Computed values

compound	space group	functional	result	measured
alpha-Ti	P6_3/mmc, No. 194	PBEsol	density 4.766 g/cm³; mean distance to the nearest neighbour 2.840 Å; lattice constant a 2.896 Å; lattice constant c 4.592 Å; mean distance from the Ti site to its 12 nearest neighbours 2.868 Å	density 4.5 g/cm³ (α, hexagonal), a = 2.95, c = 4.68 Å (hcp, 298 K)
2H-Ag	-	r2SCAN	density 10.35 g/cm³; lattice constant a 2.890 Å; lattice constant c 4.786 Å; mean distance from the Ag site to its 12 nearest neighbours 2.904 Å	a = 2.93, c = 4.79 Å (diffraction); Ag (cubic close-packed, Fm-3m): density 10.5 g/cm³